First-principles data

crystal, symmetry, system, method, remark, result, observed
BN, P-6m2, -, GW (G₀W₀@PBE), -, computed band-gap energy 5.79 eV, optical gap = 6.04 eV (deep-UV cryogenic micro-photoluminescence of the exciton)
Sc4HgAs4Se, R3m, under uniaxial strain of -1.5% in the [11-20] direction, SevenNet-l3i5 (machine-learned potential), -, atomic volume 29.4 Å³ per atom, -
Sr4As2HBr, R-3m, -, optB88-vdW, -, m_h* (harmonic average over directions) 0.765 m0; G_VRH 15.76 GPa; Hill-averaged Young's modulus 39.45 GPa; elastic modulus C11 57.61 GPa; elastic modulus C12 24.24 GPa, -
Ti-Ga compound Ti4Ga3, P6/mmm, -, SevenNet-0 (machine-learned potential), -, formation energy -0.37 eV atom⁻¹, -
potassium hafnium oxide (KHfO3), C2/m, -, DFT-PBEsol, -, atomic volume 14.0 Å³ per atom, -
GeF4, I-43m, at 2 GPa, HSE06+D3, without LO-TO splitting, highest optical phonon frequency at Γ 762 cm⁻¹, -
tantalum tungsten nitride (Ta3W3N4), P4mm, -, DFT-r2SCAN, -, atomic volume 11.6 Å³ per atom, -
HgAg2GeS4, I-4, -, DFT-PBEsol, -, electron effective mass m* 0.06 m0, -
AlSiCN, P3m1, -, G0W0+BSE, -, refractive index at 589 nm including excitonic effects 2.474, -
BaAu2SnSe4, I222, -, DFT (LDA), -, electron effective mass m* 0.36 m0, -
Cr-Rh-Sn compound CrRh2Sn, I4/mmm, -, MS0, -, atomic volume 14.8 Å³ per atom, -
Mn-V compound MnV2, I41/amd, -, AM05, -, magnetic moment per atom 0.50 μ_B/atom, -
ordered Hf1.5Zr0.5NS, P3m1, -, MACE-MPA-0 (machine-learned potential), -, G_VRH 86.69 GPa; Hill-averaged Young's modulus 220.9 GPa; elastic modulus C11 280.8 GPa; elastic modulus C12 106.8 GPa; elastic modulus C13 105.8 GPa; elastic modulus C33 270.6 GPa, -
Ta-Nb-Ni compound Ta2NbNi, P4/mmm, -, MACE-MPA-0 (machine-learned potential), without LO-TO splitting, highest optical phonon frequency at Γ 216 cm⁻¹, -
calcium zinc germanide (CaZnGe), P63/mmc, -, DFT-PBEsol, -, atomic volume 21.0 Å³ per atom, -
scandium zirconium nitride (ScZr2N), Cmmm, -, r2SCAN+SOC, -, atomic volume 18.3 Å³ per atom, -
Hf2GaBi3, P-4m2, at 3 GPa, DFT-PBEsol, -, computed band-gap energy 0.00 eV, -
ordered Sr2Zn0.5Cd0.5Bi2, Cm, "(001) in-plane biaxial strain of +3.6%, no out-of-plane cell relaxation", DFT-r2SCAN, -, average nearest-neighbor distance 3.162 Å; smallest first-neighbour distance of cadmium 3.012 Å; d_max from Cd to its first coordination shell 3.155 Å, -
CrMoNi8, P4/m, -, DFT-r2SCAN, -, formation energy 0.03 eV atom⁻¹, -
2H-NbS2, -, -, HSE06+D3(BJ), -, lowest zone-center optical phonon frequency (negative if imaginary) 44.90 cm⁻¹, -
ordered AlP0.5As0.5, P3m1, under uniaxial strain of +3% in the [0001] direction, DFT-HSE06, -, computed band-gap energy 2.25 eV, -
yttrium gallium nitride (Y5GaN6), P2/m, -, DFT-PBEsol, -, lowest zone-center optical phonon frequency (negative if imaginary) -100.2 cm⁻¹, -
Ti3Mn2Fe, P4/mmm, -, DFT-r2SCAN, doubtful, magnetic moment per atom 0.34 μ_B/atom, -
ScCN2F, Cmcm, -, DFT-r2SCAN, -, m_h* (harmonic average over directions) 0.798 m0, -